{"formula": "SnHfSi₂O₈", "sg": "Imm2, no. 44", "xc": "PBEsol", "hole mass (harmonic mean over directions) [m_e]": 1.573}
{"formula": "Cs₂HfI₆", "sg": "Fm3̄m, no. 225", "case": "under biaxial strain of +2% in the (110) plane", "measured": "unstrained Cs2HfI6 (Fm-3m): volume = 43.46 Å³/atom (diffraction)", "xc": "RPBE", "volume [Å³ per atom]": 58}
{"formula": "Pd3Pt3GeSi2", "sg": "P-6", "xc": "WC", "remark": "doubtful: it includes the strain energy of another functional's geometry", "energy of formation [eV per atom]": -0.7}
{"formula": "Cd₃BeS₃Se", "sg": "P3m1, no. 156", "xc": "HSE06", "computed smallest direct gap [eV]": 2.037}
{"formula": "TiNbO4", "sg": "Cmmm", "case": "-1% biaxial strain in the (100) plane", "xc": "PET-OMAD-S (machine-learned potential)", "energy relative to the unstrained cell [meV/atom]": 3.836, "mean in-plane stress, positive in tension [GPa]": -5.804}
{"formula": "B1 SiC", "xc": "LAK", "remark": "doubtful: it includes the strain energy of another functional's geometry", "energy relative to the R3m structure [meV/atom]": 915.4}
{"formula": "AuAg₂PdIn", "sg": "R3m, no. 160", "case": "(0001) plane strained biaxially by -3.6%, remaining dimensions unchanged", "xc": "r²SCAN+rVV10", "density of states within about 0.2 eV of the Fermi level [states/eV per atom]": 0.273}
{"formula": "Cd₄HfSnO₈", "sg": "P2/m, no. 10", "case": "at 7.5 GPa", "xc": "TPSS", "mean electron mass [electron masses]": 0.20}